First-principles data

Q: What does GGA-PBE give for Mn$_4$CoBi$_2$ (I4/mcm)?
A: The volume is 18.6 Å³ per atom.

Q: What does PBE+D3(BJ) give for Hf$_2$S$_2$TeSe (P3m1)?
A: The volume is 23.9 Å³ per atom.

Task: estimate the GGA-PBEsol result for Ba$_2$ZrPbO$_6$ (Fm$\bar{3}$m) (+2% equibiaxial strain in (111)).
Answer: volume 15.5 Å³ per atom

Q: What does PBE+U give for SrLu2Mn2O7 (C2/m)?
A: The volume is 12.3 Å³ per atom.

Task: estimate the rigid-ion Morse (force field) result for MgZn$_2$O$_3$ (Cc).
Answer: volume 11.8 Å³ per atom

Task: estimate the GGA-PBE result for ZrSiC$_2$ (P3m1).
Answer: volume 13.5 Å³ per atom

Task: estimate the PET-OMat-S (machine-learned potential) result for HfNb$_4$C$_2$N$_3$ (R3m) (pressure: 8 GPa).
Answer: volume 11.1 Å³ per atom

Q: What does GGA-PBEsol give for ordered PbS$_{0.5}$Se$_{0.5}$ (P4/nmm) (+1.5% equibiaxial strain in (001))?
A: The volume is 27.9 Å³ per atom.

Experiment gives CdGa2Te4 (I-4) a volume of 31.32 Å³/atom (diffraction).
Task: estimate the GGA-PBEsol result for defect chalcopyrite CdGa$_2$Te$_4$.
Answer: volume 31.3 Å³ per atom

Q: What does GGA-PBE give for AlInCu2 (P2/m)?
A: The volume is 16.3 Å³ per atom.

Task: estimate the PET-OMAD-S (machine-learned potential) result for Ag$_3$Cu$_3$Sn$_2$ (Pmm2) (+2% equibiaxial strain in (001)).
Answer: volume 16.3 Å³ per atom

Measurements on InF3 (R-3c) find a volume of 15.19 Å³/atom (diffraction).
Task: estimate the LDA result for InF$_3$ (Pm$\bar{3}$m).
Answer: volume 17.0 Å³ per atom